First-principles data

| Compound | Space group | lab value | Theory | net spin moment [μB/atom] |
|---|---|---|---|---|
| tusionite (MnSn(BO<sub>3</sub>)<sub>2</sub>) | - | saturation moment per atom = 0.502 μB (powder, in a saturating field, 1.8 K, saturation magnetization in fields up to 14 T) | HSE06 | 0.00 |
| KAuGa<sub>3</sub> | I4mm, no. 107 | - | r2SCAN+rVV10 | 0.00 |
| Mg<sub>18</sub>Hg<sub>17</sub>GeS<sub>36</sub> | C2, no. 5 | - | r2SCANh | 0.00 |
| Mg<sub>3</sub>Nb<sub>6</sub>O<sub>11</sub> | P-3m1, no. 164 | - | r2SCAN+rVV10 | 0.00 |